Simulation summary

crystal & symmetry & case & functional & result & experimental value \\
\hline
SrPdH6 & R-3m & - & revPBE0 & calculated lowest direct band-gap energy E_dir 4.256 eV & - \\
MgCd5Te6 & R3 & - & DFT-r2SCAN & calculated lowest direct band-gap energy E_dir 1.488 eV & - \\
KTiO3 & C2/m & - & r²SCAN-L & calculated lowest direct band-gap energy E_dir 2.158 eV & - \\
Cd3Mg3Se5Te & P3m1 & - & evGW0@r²SCAN & calculated lowest direct band-gap energy E_dir 2.356 eV & - \\
Y2LuAlO6 & R-3 & -2% (10-10) biaxial strain & r²SCAN0+SOC & calculated lowest direct band-gap energy E_dir 6.887 eV & - \\
CuGa3As2Te2 & P-4m2 & - & MS2 & calculated lowest direct band-gap energy E_dir 0.284 eV & - \\
Sc2GaN3 & P-3m1 & +0.5% (0001) biaxial strain & PBE0-1/3 & calculated lowest direct band-gap energy E_dir 4.607 eV & - \\
ScVO4 & P2/c & - & HSE12s & calculated lowest direct band-gap energy E_dir 3.922 eV & ScVO4 (I41/amd): optical gap 3.49 eV (77 K, lowest band of the luminescence excitation spectrum) \\
In4AlP3Sb2 & Imm2 & under an applied pressure of 8 GPa & B3PW91 & calculated lowest direct band-gap energy E_dir 1.504 eV & - \\
B8 BaO & - & uniaxial [1-100] strain of -2.4% & B3LYP & calculated lowest direct band-gap energy E_dir 4.259 eV; ΔE vs. the undeformed cell 2.987 meV atom⁻¹; σ_uniaxial (tensile > 0) -1.850 GPa & unstrained BaO (NaCl type, Fm-3m): smallest direct gap 3.98 eV (single crystal, 2 K, direct gap at X point) \\
GaAlB2N4 & Cm & under biaxial strain of -2.4% in the (100) plane, other dimensions fixed & DFT-r2SCAN & calculated lowest direct band-gap energy E_dir 4.680 eV & - \\
ZnInAsSe & R3m & under biaxial strain of +1% in the (0001) plane, other dimensions fixed & TM & calculated lowest direct band-gap energy E_dir 0.382 eV & - \\
NaLiSeO4 & I-4 & - & SCAN0 & calculated lowest direct band-gap energy E_dir 7.656 eV & - \\
ScSbO4 & Cmmm & [010] axis strained by +1.6%, remaining dimensions unchanged & SCAN & calculated lowest direct band-gap energy E_dir 2.164 eV & - \\
YSeO3F & P21/m & [100] axis strained by +1.5%, remaining dimensions unchanged & SCAN0 & calculated lowest direct band-gap energy E_dir 6.578 eV & - \\
La6WO12 & R-3 & - & DFT-HSE06 & calculated lowest direct band-gap energy E_dir 4.753 eV & - \\
Al4N3P & Cm & - & DFT-HSE06 & calculated lowest direct band-gap energy E_dir 1.292 eV & - \\
orthorhombic SnSe & Pnma & - & r²SCAN+rVV10 & calculated lowest direct band-gap energy E_dir 1.153 eV & smallest direct gap 1.06 eV (orthorhombic layered, single crystal, 300 K, spectroscopic ellipsometry) \\
Sr2CaO3 & P-3m1 & +1% biaxial strain in the (0001) plane, other dimensions held & GW (G₀W₀@HSE06) & calculated lowest direct band-gap energy E_dir 5.968 eV & - \\
HPbSeCl & C2/m & +3% biaxial strain in the (001) plane & DD-r²SCANH+SOC & calculated lowest direct band-gap energy E_dir 2.870 eV & - \\
ordered In0.5Al0.5N & R-3m & - & DSH & calculated lowest direct band-gap energy E_dir 3.613 eV & In0.5Al0.5N (alloy, wurtzite, P63mc): optical gap 2.56 eV (film, sputtered on sapphire, degenerate n-type 10^20-10^21 cm-3, Burstein-Moss shifted) \\
rhombohedral BiFeO3 & R3c & under biaxial strain of +2% in the (10-10) plane, other dimensions fixed & DFT-PBEsol & calculated lowest direct band-gap energy E_dir 0.968 eV & - \\
Pb3CdSe3Te & R3m & - & DFT-r2SCAN & calculated lowest direct band-gap energy E_dir 0.956 eV & - \\
ZnHOF & R3m & initial space group Cm & evGW0@r²SCAN & calculated lowest direct band-gap energy E_dir 6.609 eV & - \\